When ordered Cd0.75Hg0.25S0.5Te0.5 (R3m) is calculated with PET-OMAD-S (machine-learned potential), the formation energy is -0.39 eV per atom.

We ran PBEsol on ordered Ge0.25Si0.75 (P3m1) (remark: without LO-TO splitting) and found that its highest zone-center phonon frequency is 490 cm⁻¹. As measured, Ge0.25Si0.75 (diamond-type random alloy, Fd-3m) has a highest zone-centre phonon of 502 cm⁻¹ (film, 300 K, Raman scattering).

When Ca2GeSe3 (P-3m1) is calculated with HSE06, the volume is 25.1 Å³ per atom.

When CuNb2Sb3 (P-4m2) (ε_[001] = -1.5%, uniaxial) is calculated with PET-MAD-S 1.6 (machine-learned potential) (remark: without LO-TO splitting), the highest zone-center phonon frequency is 222 cm⁻¹.